An Al-for-Si substitution in Ge3Si3N8 (P-6, No. 174) (substitution level 1/6) was studied in PBEsol, where its computed widest gap in the density of states around EF equals 3.087 eV and its computed HOMO-LUMO energy gap ΔEHL equals 0.000 eV.

LiNbO3-type SnZnO3 (R3c, No. 161) was studied in PBE, where its computed widest gap in the density of states around EF equals 1.100 eV and its computed HOMO-LUMO energy gap ΔEHL equals 1.100 eV. In experiments on it, the band gap is 3.4 eV.

A neutral O vacancy (next to 2 Ga and 1 In) in indium gallium aluminum oxide InGa2AlO6 (Cm, No. 8) (30-atom supercell) was studied in HSE06@PBE, where its computed widest gap in the density of states around EF equals 2.862 eV and its computed HOMO-LUMO energy gap ΔEHL equals 2.862 eV.

A K-for-Ba substitution in SnTiSrBaO6 (F-43m, No. 216) (substitution level 1/4) was studied in LDA, where its computed widest gap in the density of states around EF equals 3.296 eV and its computed HOMO-LUMO energy gap ΔEHL equals 0.000 eV.

Within r²SCANh, a Se-for-Cl substitution in K2ClBr (R-3m, No. 166) (with 25% selenium) is found to have a computed widest gap in the density of states around EF of 3.464 eV, a computed HOMO-LUMO energy gap ΔEHL of 1.400 eV, a total spin moment ms of the cell of 1 μB and a max. atomic spin moment ms of 0.516 μB.

P substituting for Te (site 1 of 2) in a sheet of GeSb2Se2Te2 (1 in 8) was studied in LDA, where its computed widest gap in the density of states around EF equals 0.669 eV and its computed HOMO-LUMO energy gap ΔEHL equals 0.000 eV.

the vanadium cobalt silicide VCoSi (I-4m2, No. 119) (at a (001) biaxial strain of -1%, indices referred to the ordered structure's axes) was studied in PBE, where its computed widest gap in the density of states around EF equals 0.504 eV and its computed HOMO-LUMO energy gap ΔEHL equals 0.504 eV.

A C-for-N substitution (site 4 of 4) in alpha-Si3N4 (substitution level 1/16) was studied in HSE06@PBE, where its computed widest gap in the density of states around EF equals 3.146 eV, its computed HOMO-LUMO energy gap ΔEHL equals 2.545 eV, its total spin moment ms of the cell equals 1 μB and its max. atomic spin moment ms equals 0.230 μB. Experimentally, undoped Si3N4 (P31c) has an optical gap of 5.6 eV (powder, diffuse reflectance edge).

Within GFN1-xTB (tight binding), Mo2S3Se (P3m1) (remark: doubtful: it relaxed to a cell whose proportions differ from the given one's by over 8%) is found to have a computed widest gap in the density of states around EF of 0.753 eV and a computed HOMO-LUMO energy gap ΔEHL of 0.753 eV. As measured, Mo2S3Se (alloy, P63/mmc) has an optical gap of 1.79 eV (1 layer, photoluminescence).

A Zn-for-Al substitution in scandium aluminum oxide ScAlO3 (R32, No. 155) (substitution level 1/8) was studied in PBE0, where its computed widest gap in the density of states around EF equals 5.744 eV, its computed HOMO-LUMO energy gap ΔEHL equals 0.000 eV, its total spin moment ms of the cell equals 1 μB and its max. atomic spin moment ms equals 0.165 μB.

Neutral Li at an interstitial site in cesium yttrium oxide CsYO2 (P63/mmc, No. 194) (32-atom supercell) was studied in PBE, where its computed widest gap in the density of states around EF equals 3.021 eV and its computed HOMO-LUMO energy gap ΔEHL equals 0.000 eV.

A Mn-for-Li substitution in LiH2N (P42/ncm, No. 138) (with 6.25% manganese) was studied in PBE (remark: doubtful: the moment doesn't fit the electron count, so bands are partly filled on this k-mesh), where its computed widest gap in the density of states around EF equals 1.344 eV and its computed HOMO-LUMO energy gap ΔEHL equals 0.000 eV.

Si18C17N (R3m, No. 160) was studied in LDA, where its computed widest gap in the density of states around EF equals 2.258 eV and its computed HOMO-LUMO energy gap ΔEHL equals 0.000 eV.

Within HSE06@PBE, BiSb3S2Te4 (Cm, No. 8) is found to have a computed widest gap in the density of states around EF of 0.663 eV and a computed HOMO-LUMO energy gap ΔEHL of 0.663 eV.

Within PBEsol, a neutral Ga vacancy (site 1 of 4) in scandium gallium aluminum nitride ScGa4Al3N8 (Pm, No. 6) (32-atom supercell) (remark: doubtful: the cell, or its vacuum, may be too small for this result) is found to have a computed widest gap in the density of states around EF of 2.076 eV and a computed HOMO-LUMO energy gap ΔEHL of 0.395 eV.

Within PBE, beta-Ge3N4 (P63/m, No. 176) is found to have a computed widest gap in the density of states around EF of 1.866 eV and a computed HOMO-LUMO energy gap ΔEHL of 1.866 eV.

S substituting for P (site 1 of 2) in Al3InGa2P3As3 (Cm) (1 in 9) was studied in LDA, where its computed widest gap in the density of states around EF equals 1.082 eV and its computed HOMO-LUMO energy gap ΔEHL equals 0.000 eV.

Within HSE06, the tin nitride Sn3N4 (P31c, No. 159) is found to have a computed widest gap in the density of states around EF of 1.577 eV and a computed HOMO-LUMO energy gap ΔEHL of 1.577 eV. In the lab, Sn3N4 (γ, spinel, Fd-3m) shows a band gap of 1.55 eV.

Within r²SCAN0, an Al-for-Mn substitution in manganese chromium sulfide MnCr2S4 (I41/amd, No. 141) (substitution level 1/4) (remark: doubtful: the moment doesn't fit the electron count, so bands are partly filled on this k-mesh) is found to have a computed widest gap in the density of states around EF of 1.691 eV, a computed HOMO-LUMO energy gap ΔEHL of 0.000 eV, a total spin moment ms of the cell of 9.5 μB and a max. atomic spin moment ms of 4.462 μB.

Within PBEsol, C substituting for P in Al4P3N (P-43m) (1 in 12) is found to have a computed widest gap in the density of states around EF of 0.349 eV and a computed HOMO-LUMO energy gap ΔEHL of 0.000 eV.

NbLi2AsO6 (R3, No. 146) was studied in HSE06@PBE, where its computed widest gap in the density of states around EF equals 4.633 eV and its computed HOMO-LUMO energy gap ΔEHL equals 4.633 eV.

Within PBE, a Sn-for-Al substitution (next to 2 As and 2 P) in Al3Ga3P5As (P1, No. 1) (substitution level 1/6) is found to have a computed widest gap in the density of states around EF of 1.221 eV and a computed HOMO-LUMO energy gap ΔEHL of 0.000 eV.

A vanadium-for-Mo substitution in a sheet of molybdenum selenide MoSe2 (with 25% vanadium) was studied in HSE06, where its computed widest gap in the density of states around EF equals 0.615 eV, its total spin moment ms of the cell equals 0.989 μB and its max. atomic spin moment ms equals 1.142 μB.

Within revPBE, a neutral Mg vacancy in normal spinel Ga2MgO4 (28-atom supercell) is found to have a computed widest gap in the density of states around EF of 2.948 eV and a computed HOMO-LUMO energy gap ΔEHL of 0.200 eV.

LiBC (P63/mmc, No. 194) was studied in HSE06@PBE, where its computed widest gap in the density of states around EF equals 1.766 eV and its computed HOMO-LUMO energy gap ΔEHL equals 1.766 eV.

Ge5Si7 (P3m1, No. 156) was studied in GFN1-xTB (tight binding), where its computed widest gap in the density of states around EF equals 0.352 eV and its computed HOMO-LUMO energy gap ΔEHL equals 0.352 eV.

Within PBE0, the scandium aluminum nitride ScAlN2 (R-3m, No. 166) is found to have a computed widest gap in the density of states around EF of 2.685 eV and a computed HOMO-LUMO energy gap ΔEHL of 2.685 eV.

Within r2SCAN, a Hg-for-In substitution in scandium indium nitride Sc2InN3 (P-3m1, No. 164) (+3% biaxial strain in the (0001) plane (cubic {111}), 1 in 4 substituted) (remark: doubtful: the moment doesn't fit the electron count, so bands are partly filled on this k-mesh) is found to have a computed widest gap in the density of states around EF of 1.371 eV and a computed HOMO-LUMO energy gap ΔEHL of 0.000 eV.

Within HSE06, N substituting for S (next to 3 Ti) in TiSnS4 (P-3m1) (under -0.8% of biaxial strain in the (0001) plane, 1 in 16) is found to have a computed widest gap in the density of states around EF of 0.652 eV, a computed HOMO-LUMO energy gap ΔEHL of 0.409 eV, a total spin moment ms of the cell of 1 μB and a max. atomic spin moment ms of 0.334 μB.

rock-salt NaH was studied in HSE06@PBE, where its computed widest gap in the density of states around EF equals 4.863 eV and its computed HOMO-LUMO energy gap ΔEHL equals 4.863 eV.

the hafnium tin oxide HfSnO4 (Cmmm, No. 65) (in-plane biaxial strain of +3%, (001)-oriented, i.e. {001} in the tetragonal setting) was studied in r2SCAN, where its computed widest gap in the density of states around EF equals 2.793 eV and its computed HOMO-LUMO energy gap ΔEHL equals 2.793 eV.

LuRbOS (R3m, No. 160) was studied in HSE06+D3(BJ), where its computed widest gap in the density of states around EF equals 3.114 eV and its computed HOMO-LUMO energy gap ΔEHL equals 3.114 eV.